{"compound": "Sc6AlGaN2", "space_group": "Fm-3m", "method": "optB88-vdW", "density of states within about 0.2 eV of the Fermi energy [states/eV per atom]": 0.481}
{"compound": "Al2Cu3Ge", "space_group": "R-3m, No. 166", "method": "r2SCAN+SOC", "density of states within about 0.2 eV of the Fermi energy [states/eV per atom]": 0.348}
{"compound": "Sc2S", "space_group": "P-3m1, No. 164", "system": "+1.2% [1-100] uniaxial strain", "method": "WC", "density of states within about 0.2 eV of the Fermi energy [states/eV per atom]": 1.051, "Fermi velocity averaged over the Fermi surface [10⁵ m/s]": 2.151, "E_strain [meV/atom]": 1.091, "tension-positive uniaxial stress [GPa]": 1.272}
{"compound": "Co2VSi3", "space_group": "P-4m2, No. 115", "method": "LDA (VWN)", "density of states within about 0.2 eV of the Fermi energy [states/eV per atom]": 0.473}
{"compound": "Ti6ZnTe2", "space_group": "P-62m, No. 189", "method": "r2SCAN", "remark": "doubtful: the average over energy may be far from the value at the Fermi level itself, and can even change the other way", "density of states within about 0.2 eV of the Fermi energy [states/eV per atom]": 0.676}
{"compound": "HfTiCu", "space_group": "P4/nmm", "method": "LDA", "density of states within about 0.2 eV of the Fermi energy [states/eV per atom]": 0.649}
{"compound": "TiHf2B6", "space_group": "P6/mmm, No. 191", "system": "cell parameters taken from ScHf2B6", "method": "PBEsol", "density of states within about 0.2 eV of the Fermi energy [states/eV per atom]": 0.121}
{"compound": "W5Ti3", "space_group": "P-4m2", "method": "HSE06", "remark": "doubtful", "density of states within about 0.2 eV of the Fermi energy [states/eV per atom]": 0.755}
{"compound": "CuPt-ordered Ga2AsSb", "space_group": "R3m, No. 160", "method": "LDA", "density of states within about 0.2 eV of the Fermi energy [states/eV per atom]": 0.025}
{"compound": "Ti2Pt2Ni2InAl", "space_group": "P-4m2, No. 115", "system": "-0.5% [001] uniaxial strain", "method": "rev-vdW-DF2", "density of states within about 0.2 eV of the Fermi energy [states/eV per atom]": 0.799}
{"compound": "D019 Fe3Sn", "space_group": "P63/mmc, No. 194", "system": "+2.4% (0001) biaxial strain", "experimental value": "unstrained Fe3Sn (P63/mmc): ordered moment 2.2 μB (for Fe, saturation magnetisation)", "method": "HSE12s", "remark": "doubtful: the cells may be in different spin or electronic states, so their differences needn't come from the stated change", "density of states within about 0.2 eV of the Fermi energy [states/eV per atom]": 0.332, "spin polarization P close to the Fermi level [%]": -48.12, "largest local spin magnetic moment μ_spin [Bohr magnetons]": 3.348, "E_strain [meV/atom]": -19.56, "mean biaxial stress (tension positive) [GPa]": 1.212}
{"compound": "V2Pd", "space_group": "P4/nmm, No. 129", "method": "HSE06", "density of states within about 0.2 eV of the Fermi energy [states/eV per atom]": 0.618}
{"compound": "IrPt2Ag", "space_group": "Pmmm, No. 47", "system": "cell parameters taken from IrPt2Cu", "method": "LDA", "density of states within about 0.2 eV of the Fermi energy [states/eV per atom]": 1.115, "Fermi velocity averaged over the Fermi surface [10⁵ m/s]": 2.843}
{"compound": "ZrTi2Se6", "space_group": "P-3m1, No. 164", "system": "uniaxial [1-100] strain of -3.6%, laterally clamped", "method": "r2SCAN+D3(BJ)", "density of states within about 0.2 eV of the Fermi energy [states/eV per atom]": 0.193, "E_strain [meV/atom]": 11.21, "tension-positive uniaxial stress [GPa]": -4.491}
{"compound": "NbRuCu", "space_group": "P63/mmc, No. 194", "system": "cell parameters taken from NbRuIr", "method": "LDA", "density of states within about 0.2 eV of the Fermi energy [states/eV per atom]": 0.822}
{"compound": "Mo2CP", "space_group": "P63/mmc, No. 194", "system": "cell parameters taken from V2CP", "method": "LDA", "remark": "doubtful", "density of states within about 0.2 eV of the Fermi energy [states/eV per atom]": 0.538}